According to PET-MAD-S 1.6+D3(BJ) (machine-learned potential), α-cesium lead iodide (P = 1 GPa) has a lowest optical phonon at the zone centre (negative if imaginary) of 12.34 cm⁻¹. At the r2SCAN level, tetragonal barium triselenide in P-42_1m, #113 (+1.5% biaxial strain parallel to (001)) shows a lowest optical phonon at the zone centre (negative if imaginary) of 54.64 cm⁻¹. According to PET-OMat-S (machine-learned potential), C15 HfZn2 in Fd-3m, #227 has a lowest optical phonon at the zone centre (negative if imaginary) of 99.83 cm⁻¹. At the rVV10 level, tetragonal MgGeO2 in P4/nmm, #129 shows a lowest optical phonon at the zone centre (negative if imaginary) of -171.6 cm⁻¹. At the rigid-ion Morse (force field) level, Ca3Zn2O5 in R-3m shows a lowest optical phonon at the zone centre (negative if imaginary) of 70.15 cm⁻¹. At the SevenNet-l3i5 (machine-learned potential) level, orthorhombic Ca2TiPbO6 in Amm2, #38 shows a lowest optical phonon at the zone centre (negative if imaginary) of -83.55 cm⁻¹. According to GFN1-xTB (tight binding), hexagonal B6N5As in P-62m, #189 has a lowest optical phonon at the zone centre (negative if imaginary) of -202.1 cm⁻¹. At the MACE-MPA-0 (machine-learned potential) level, cubic barium zirconate shows a lowest optical phonon at the zone centre (negative if imaginary) of 93.28 cm⁻¹. According to PET-OMAD-S+D3(BJ) (machine-learned potential), monoclinic Ga5AlN6 in Cm, #8 has a lowest optical phonon at the zone centre (negative if imaginary) of 132.7 cm⁻¹. According to PET-MAD-S 1.6 (machine-learned potential), tetragonal Pb5S2Se2Te in I4mm, #107 has a lowest optical phonon at the zone centre (negative if imaginary) of -57.14 cm⁻¹. At the r2SCAN level, tetragonal In4P2AsSb in P-4m2, #115 (+1.5% biaxial strain parallel to (001)) shows a lowest optical phonon at the zone centre (negative if imaginary) of 43.73 cm⁻¹. Experiment gives SiO2 (P3121) an electronic permittivity of 2.4 (α-quartz), a refractive index of 1.544 (quartz, optical frequencies) and a size of the birefringence of 0.00906 (quartz, single crystal, at 632.8 nm). According to PBEsol, alpha-quartz silica in P3_121, #152 has a lowest optical phonon at the zone centre (negative if imaginary) of 121.5 cm⁻¹, a mean electronic relative permittivity of 2.481, a long-wavelength refractive index (mean over directions) of 1.575 and a birefringence (extraordinary less ordinary index) of 0.009. According to r2SCAN+rVV10, trigonal Sn2S2SeTe in P3m1, #156 (constrained to the Mo2S2SeTe lattice) has a lowest optical phonon at the zone centre (negative if imaginary) of 15.17 cm⁻¹. According to PET-OMat-S+D3(BJ) (machine-learned potential), HfZrSe4 in C2/m (+6.75% shear strain between [010] and [001]) has a lowest optical phonon at the zone centre (negative if imaginary) of 59.92 cm⁻¹. At the Tersoff (force field) level, 4H-silicon carbide (+1.5% biaxial strain parallel to (0001)) shows a lowest optical phonon at the zone centre (negative if imaginary) of 230.2 cm⁻¹. According to PET-OMat-S (machine-learned potential), orthorhombic Ti2ZnSn in Pmmm, #47 (P = 4.5 GPa) has a lowest optical phonon at the zone centre (negative if imaginary) of 114.1 cm⁻¹. According to MACE-MPA-0 (machine-learned potential), orthorhombic Ga3PSb2 in Imm2, #44 (constrained to the Ga3AsSb2 lattice) has a lowest optical phonon at the zone centre (negative if imaginary) of 61.83 cm⁻¹. According to PET-OMat-S (machine-learned potential), tetragonal TbCoAgB2 in I-4m2, #119 has a lowest optical phonon at the zone centre (negative if imaginary) of 110.2 cm⁻¹. According to r2SCAN, trigonal AlBNP in P3m1, #156 (constrained to the GaBNP lattice) has a lowest optical phonon at the zone centre (negative if imaginary) of 195.8 cm⁻¹. At the LDA level, cubic perovskite PbSnO3 in Pm-3m shows a lowest optical phonon at the zone centre (negative if imaginary) of -128.4 cm⁻¹. According to PET-OMat-S (machine-learned potential), orthorhombic Pt2GaBi in Pmmn, #59 has a lowest optical phonon at the zone centre (negative if imaginary) of 24.13 cm⁻¹. At the PET-MAD-S 1.6 (machine-learned potential) level, rhombohedral Hf2Ti2C3N in R3m, #160 shows a lowest optical phonon at the zone centre (negative if imaginary) of 90.80 cm⁻¹. At the PET-OMat-S (machine-learned potential) level, trigonal RuNi3Si2 in P-3m1, #164 shows a lowest optical phonon at the zone centre (negative if imaginary) of 140.1 cm⁻¹. According to SevenNet-l3i5 (machine-learned potential), cubic NbMn2Al in Fm-3m, #225 has a lowest optical phonon at the zone centre (negative if imaginary) of 103.9 cm⁻¹. According to PBE, Ruddlesden-Popper barium orthoplumbate in I4/mmm, #139 (P = 10 GPa) has a lowest optical phonon at the zone centre (negative if imaginary) of 89.62 cm⁻¹. At the PET-OMat-S (machine-learned potential) level, orthorhombic LaAu in Cmcm, #63 (+0.5% biaxial strain parallel to (001)) shows a lowest optical phonon at the zone centre (negative if imaginary) of 56.50 cm⁻¹. According to PET-OMat-S (machine-learned potential), BiVAl2O6 in R3 has a lowest optical phonon at the zone centre (negative if imaginary) of 129.6 cm⁻¹. Measurements on unstrained SrTiO3 (cubic perovskite, Pm-3m) find an electronic permittivity of 5.1 (single crystal, ellipsometry). According to PBEsol, cubic strontium titanate (-1.5% strain along the [001] axis, no transverse cell relaxation) has a lowest optical phonon at the zone centre (negative if imaginary) of -75.04 cm⁻¹ and a mean electronic relative permittivity of 6.331. According to SevenNet-0 (machine-learned potential), KCrAs2O7 in C2 has a lowest optical phonon at the zone centre (negative if imaginary) of 30.30 cm⁻¹. At the PBEsol level, trigonal Cd2HgSeTe2 in P3m1, #156 shows a lowest optical phonon at the zone centre (negative if imaginary) of 22.36 cm⁻¹. At the LDA level, 1T-tantalum disulfide in P-3m1, #164 shows a lowest optical phonon at the zone centre (negative if imaginary) of 231.8 cm⁻¹. At the PBE level, MgCdZnO3 in P3m1 shows a lowest optical phonon at the zone centre (negative if imaginary) of 96.17 cm⁻¹.